According to PBEsol+D3, 3R-copper indium oxide (+2.25% shear deformation between [0001] and [11-20]) has a calculated E_g^dir of 0.621 eV. At the r2SCAN+rVV10+SOC level, CCl3F3Ge [C2/m, no. 12] (+3% strain applied along the [100] axis) shows a volume of 21.4 Å3/atom. According to DFT (LDA), Co2NiGa [P4/mmm, no. 123] (90° spiral magnetic order) has a magnetic moment of 0.00 Bohr magnetons per atom. At the mBEEF level, Mo4CrMn3 [P4/mmm] (+2% biaxial strain in the (001) plane) (remark: doubtful) shows a magnetic moment of 0.60 Bohr magnetons per atom. According to PET-OMat-S (machine-learned potential), SnPb4S3Se2 [I4/mmm, no. 139] has a compression modulus of 48 GPa. At the DFT (r2SCAN) level, indium disilicate [P2_1/m, no. 11] (+1.5% axial strain along [100] at fixed cross-section) shows an electron effective mass of 0.34 mₑ. At the MACE-MPA-0 (machine-learned potential) level, LuFeSi [P4/nmm, no. 129] shows a ΔE_f of -0.67 eV per atom. According to mBEEF, Mg4IrAuIn2 [P-6m2, no. 187] has a D(E) averaged from about 0.2 eV below to about 0.2 eV above E_F of 0.349 states/eV per atom. According to hybrid DFT (HSE06), Pt7Ir [Fm-3m] has a D(E) averaged from about 0.4 eV below to about 0.4 eV above E_F of 1.080 states/eV per atom. According to r2SCAN+D3(BJ), HfTaSnS6 [P3m1] (on the lattice of HfTaSnSe6) has a D(E) averaged from about 0.2 eV below to about 0.2 eV above E_F of 0.285 states/eV per atom. According to MACE-MPA-0 (machine-learned potential), VCo3 [P63/mmc] (-3% biaxial strain in the (10-10) plane) has a volume of 10.5 Å3/atom. When unstrained VCo3 (P6/mmm) is measured, the volume is 11.21 Å³/atom (diffraction). At the mBEEF level, In5GaAs3Sb3 [Pmm2, no. 25] ((100) plane strained biaxially by +0.75%) shows a reflectivity at 589 nm of 39.72 %, a n at 589 nm of 3.888, a n at 193 nm of 0.919 and an optical extinction coefficient at a wavelength of 193 nm of 2.171. According to PET-MAD-S 1.6 (machine-learned potential), InGaBi2 [C2/m, no. 12] has a volume of 28.3 Å3/atom. According to DFT (r2SCAN), Co2NiSn [P4/mmm, no. 123] (in the Pd2NiSn lattice) (remark: doubtful; without LO-TO splitting) has a maximum zone-center phonon frequency (no LO-TO splitting) of 200 cm-1. According to hybrid DFT (HSE06), Hf2Co2Au [P4/mbm, no. 127] has a ΔE_f of -0.21 eV per atom. According to HSE06+D3, C5H12O4 [I-4] (at 4 GPa) has a volume of 6.4 Å3/atom. Experiment gives C5H12O4 (I-4) at ambient pressure a volume of 7.49 Å³/atom (15 K, diffraction). According to DFT (r2SCAN), lithium niobate [R3m, no. 160] has an elastic tensor component C33 of 198.4 GPa, an elastic tensor component C44 of 7.52 GPa and a polycrystalline Poisson's ratio ν (Hill average) of 0.405. Measurements on LiNbO3 (R3c) find a Poisson's ratio of 0.25. According to DFT (LDA), MoPtGa [Cmmm] has a D(E) averaged from about 0.2 eV below to about 0.2 eV above E_F of 0.585 states/eV per atom. At the OFR2 level, CoAu5Ga2Bi2 [P3m1, no. 156] shows a D(E) averaged from about 0.2 eV below to about 0.2 eV above E_F of 0.438 states/eV per atom. According to MACE-MPA-0 (machine-learned potential), PdPtGe [P6_3mc, no. 186] ((0001) plane strained biaxially by -2.4%) has a volume of 16.1 Å3/atom. According to hybrid DFT (HSE06), Al4SnSb2Se [I-42m, no. 121] has a volume of 28.1 Å3/atom. At the DFT (r2SCAN) level, Zr4CoPt3Ge4 [Pm, no. 6] shows an avg. NN distance at the Co site (12 neighbors) of 2.816 angstrom. According to MN12-SX, MgHgZn2Te4 [Amm2, no. 38] has a calculated band gap of 1.34 eV. According to DFT (LDA), Ir3Ag2Cu2 [I4mm, no. 107] (remark: doubtful: it includes the strain energy of another functional's geometry) has a ΔE_f of 0.22 eV per atom.